{"formula": "Sr2Sn4TeS5", "sg": "C2", "xc": "DFT (r2SCAN)", "electron band mass [m0]": 0.48}
{"formula": "RbTlInNbTe₄", "sg": "#23", "xc": "TASK", "calculated lowest direct band-gap energy E_dir [eV]": 1.582}
{"formula": "cubic perovskite CsHgF₃", "xc": "DFT (PBEsol)", "mean atomic volume [Å3/atom]": 19.2, "experiment": "volume 19.09 Å³/atom (diffraction)"}
{"formula": "strontium indium oxide Sr₂InO₄", "sg": "#139", "xc": "hybrid DFT (HSE06)", "C33 [GPa]": 207.0, "C44 [GPa]": 46.12, "ν_VRH": 0.293, "longitudinal sound speed in the polycrystalline material [km/s]": 5.676, "transverse acoustic velocity vT in polycrystalline form [km/s]": 3.070, "θD from the mean sound velocity [K]": 411.3}
{"formula": "Cd₃Sn₃S₂Se₄", "sg": "#164", "xc": "PET-OMat-S (machine-learned potential)", "remark": "without LO-TO splitting", "highest optical phonon frequency at Γ [cm⁻¹]": 219}
{"formula": "zirconium silicide ZrSi", "sg": "#11", "xc": "MS-PBEl", "density of states within about 0.4 eV of the Fermi energy [states/eV per atom]": 0.329}
{"formula": "Na2Pd3O4", "sg": "Immm", "case": "+2% uniaxial strain along [001]", "xc": "DFT (r2SCAN)", "remark": "without LO-TO splitting", "highest optical phonon frequency at Γ [cm⁻¹]": 575}
{"formula": "nickel rhenium oxide NiRe₂O₈", "sg": "#164", "xc": "GW (G₀W₀@r²SCAN)", "calculated bandgap [eV]": 4.86}
{"formula": "Sc₂ZnGeO₆", "sg": "#146", "case": "shear strain of +3.6% between the [112̄0] and [11̄00] directions", "xc": "hybrid DFT (HSE06)", "calculated bandgap [eV]": 5.26}
{"formula": "intermetallic Ag₉Pt", "sg": "#123", "xc": "DFT (r2SCAN)", "mass per unit volume [g cm⁻³]": 11.38, "average distance from each atom to its closest neighbor [Å]": 2.861, "unit cell dimension a [Å]": 2.872, "unit-cell edge length c [Å]": 20.62, "average nearest-neighbor distance at the 12-coordinate Pt site [Å]": 2.848}
{"formula": "ordered CsBeP₀.₅As₀.₅", "sg": "#187", "xc": "DFT (r2SCAN)", "lowest optical phonon frequency at Γ (imaginary shown as negative) [cm⁻¹]": 41.85, "lattice thermal conductivity (κxx + κyy + κzz)/3 at room temperature [W m⁻¹ K⁻¹]": 8.870, "basal-plane (⊥ c) lattice thermal conductivity at room temperature [W m⁻¹ K⁻¹]": 12.05, "average lattice thermal conductivity of the isotopically pure crystal at room temperature [W m⁻¹ K⁻¹]": 8.870}
{"formula": "ordered Si₀.₅Ge₀.₁₂₅Sn₀.₃₇₅", "sg": "#25", "case": "+0.8% equibiaxial strain in (010)", "xc": "MACE-MPA-0 (machine-learned potential)", "mean atomic volume [Å3/atom]": 26.1}
{"formula": "ordered Mg₀.₇₅Zn₀.₂₅Te", "sg": "#166", "xc": "DFT (PBEsol)", "mean atomic volume [Å3/atom]": 25.0}
{"formula": "palladium platinum tin sulfide PdPtSn₂S₈", "sg": "#2", "xc": "r²SCAN0", "calculated bandgap [eV]": 1.88}
{"formula": "Hf2CSn MAX phase", "sg": "P63/mmc", "xc": "DFT (PBEsol)", "density of states within about 0.2 eV of the Fermi energy [states/eV per atom]": 0.375}
{"formula": "CsLiSe", "sg": "P4/nmm", "xc": "DFT (PBEsol)", "formation energy from the elements [eV per atom]": -1.21}
{"formula": "Nb₄CP₂N", "sg": "#164", "xc": "PBEsol+DMFT", "calculated bandgap [eV]": 0.00}
{"formula": "ordered Ga₀.₅Al₀.₅As₀.₂₅Sb₀.₇₅", "sg": "#156", "case": "+2% equibiaxial strain in (112̄0)", "xc": "hybrid DFT (HSE06)", "total energy per atom referenced to zero strain [meV per atom]": 8.412, "average in-plane stress (tensile positive) [GPa]": 2.381}
{"formula": "CaLaPd2As2", "sg": "P-3m1", "xc": "DFT (r2SCAN)", "remark": "doubtful: the average over energy may be far from the value at the Fermi level itself, and can even change the other way", "density of states within about 0.2 eV of the Fermi energy [states/eV per atom]": 0.253}
{"formula": "hafnium tin titanium oxide Hf₂SnTiO₈", "sg": "#35", "xc": "LAK", "remark": "doubtful: it includes the strain energy of another functional's geometry", "formation energy from the elements [eV per atom]": -3.30}
{"formula": "YZrF6", "sg": "Fm-3m", "case": "+1.5% uniaxial strain along [110], other dimensions held", "xc": "PET-OMAD-S (machine-learned potential)", "remark": "without LO-TO splitting", "highest optical phonon frequency at Γ [cm⁻¹]": 561}
{"formula": "ZrTi5AgIn", "sg": "Pmm2", "xc": "SevenNet-l3i5 (machine-learned potential)", "transverse acoustic velocity vT in polycrystalline form [km/s]": 1.850, "θD from the mean sound velocity [K]": 236.7}
{"formula": "BaPd2P2", "sg": "I4/mmm", "xc": "MS1", "mean atomic volume [Å3/atom]": 21.1}
{"formula": "BaInSiH", "sg": "P3m1", "xc": "PBEsol+SOC", "electron band mass [m0]": 0.31}